Compound; Symmetry; System; expt.; Theory; Remark; Result
CdHg2Zn2Se5 (010); Imm2, orthorhombic; 6.3 Å film; -; DFT (PBEsol); -; calculated smallest direct gap 0.952 eV
AlNbO4 (001); P2/c, monoclinic; 12.2 Å film; -; DFT (PBEsol); -; electron affinity 3.99 eV
Rh3Bi2S2; R-3m, rhombohedral; neutral Bi vacancy defect (v_Bi) (6-fold site), 28-atom cell, from the pure elements; -; PET-OMat-S (machine-learned potential); -; formation energy 1.30 eV
SnSi; P21, monoclinic; -; -; mBEEF; doubtful: it includes the strain energy of another functional's geometry; formation energy 0.34 eV/atom
MgCdZn2O4; Pmm2, orthorhombic; -; -; M06-SX; -; "calculated widest gap near the Fermi level 2.543 eV; calculated gap between filled and empty levels 2.543 eV"
Na3TaS4; I-42m, tetragonal; Ru dopant on a Ta site (Ru_Ta), 1 in 5; -; BEEF-vdW; doubtful: it includes the strain energy of another functional's geometry; substitution energy 4.32 eV
Ti2NbPd; P4/mmm, tetragonal; neutral Nb vacancy defect (v_Nb), 32-atom cell, from the pure elements; -; r2SCAN meta-GGA; -; formation energy 2.69 eV
YLuO3; R-3; -; -; DFT (PBEsol); -; lowest optical phonon at the zone centre (negative if imaginary) 119.4 cm⁻¹
HfZrZn2; P4/mmm; Na substituting for Zr, 1 in 8; -; HSE06 hybrid DFT; -; calculated gap between filled and empty levels 0.000 eV
Cd2HgSe3; I-4m2; Cl substituting for Se (next to 4 Cd), 1 in 15; -; r2SCAN meta-GGA; -; substitution energy 0.17 eV
Mg4In5Ga; P4/mmm; (110) surface, 9.1 Å film; -; DFT (PBEsol); -; work function 4.03 eV
Ca2LaY; P4mm; -; -; r2SCAN+SOC; -; "density of states within about 0.2 eV of the Fermi level 1.387 states/eV per atom; mean Fermi velocity 1.755 10⁵ m/s"
Ga2AlAs3; Cc; C substituting for As (site 3 of 3), 1 in 24; -; WC; doubtful: it includes the strain energy of another functional's geometry; substitution energy 2.42 eV
LaGa3 (001); C2/m, monoclinic; 20.8 Å film; -; HSEsol; -; density of states within about 0.2 eV of the Fermi level 0.228 states/eV per atom
stannite Ag2CdSnSe4; -; P dopant on a Se site (P_Se), 1 in 20; -; r2SCAN+D3(BJ)-ATM; -; "net spin moment of the cell 1 μB; largest spin moment on one atom 0.300 μB"
rhombohedral MoB2; -; Ga dopant on a Mo site (Ga_Mo), 1 in 8; -; HSE06 hybrid DFT; -; density of states within about 0.4 eV of the Fermi level 0.173 states/eV per atom
Hf2CoAl8; P4/mmm, tetragonal; Zr dopant on a Hf site (Zr_Hf), 1 in 8; -; r2SCAN meta-GGA; -; substitution energy -0.39 eV
W2RuNi; I4/mmm, tetragonal; -; -; MACE-MPA-0 (machine-learned potential); -; "elastic constant C44 146.0 GPa; Poisson's ratio (Hill average) 0.330; longitudinal speed of sound in a polycrystal 5.571 km/s; transverse speed of sound in a polycrystal 2.809 km/s; elastic Debye temperature 387.5 K"
Au3Cu2; Immm, orthorhombic; -; -; TM; doubtful: it includes the strain energy of another functional's geometry; formation energy -0.03 eV/atom
UB2O6; C2/c, monoclinic; -; formation enthalpy -2543 kJ/mol (298.15 K, reaction calorimetry); r2SCAN+D4; -; formation energy -2.89 eV/atom
NbNi2; I4/mmm; (001) surface, 3.9 Å film; -; HSEsol; -; work function 5.12 eV
TaMo2N3; P-31m, trigonal; neutral N vacancy defect (v_N), 36-atom cell, from the pure elements; -; r2SCAN+SOC; -; formation energy 2.25 eV
Sc4Pd2CuIn; R-3m; (10-10) surface, 5.4 Å film; -; r2SCAN meta-GGA; -; "mean distance to the nearest neighbour 2.667 Å; distance between the film's outermost nuclei 4.622 Å; shortest distance between two atoms 2.547 Å"
V5Al3; I4/mmm, tetragonal; -; -; r2SCAN meta-GGA; -; formation energy -0.21 eV/atom
Nb2W3Mo4; P-3m1; (11-20) surface, 6.7 Å film; -; DFT (PBEsol); -; density of states within about 0.2 eV of the Fermi level 0.964 states/eV per atom
BaMg2Ag4Zn; R-3m, rhombohedral; -; -; HSE06 hybrid DFT; -; density of states within about 0.2 eV of the Fermi level 0.381 states/eV per atom
SrAgP (11-20); P63/mmc, hexagonal; 4.4 Å film; -; DFT-LDA; -; calculated smallest direct gap 0.722 eV
LaNi4Ge2 (101); I4/mcm, tetragonal; 10.5 Å film; -; DFT (PBEsol); -; calculated band gap 0.00 eV
ScAsTe; P4/nmm, tetragonal; neutral As on the Sc site (As_Sc), 24-atom cell, from the pure elements; -; r2SCAN+SOC; doubtful: it includes the strain energy of another functional's geometry; formation energy 4.69 eV
HfTiMn4; F-43m, cubic; Mo dopant on a Ti site (Mo_Ti), 1 in 4; -; PBEsol+DMFT; -; "largest lasting moment of a d shell in the paramagnet 0.927 μB; largest instantaneous moment of a d shell 2.239 μB"
ZrSe2Cl2; C2/m, monoclinic; 2D slab, 1 layer; -; TASK; -; ionization energy 6.18 eV
InAl3P2As2; Cm, monoclinic; O dopant on a P site (O_P) (next to 3 Al and 1 In), 1 in 8; -; DFT (PBEsol); doubtful: it relaxed to a cell whose proportions differ from the given one's by over 8%; substitution energy -1.71 eV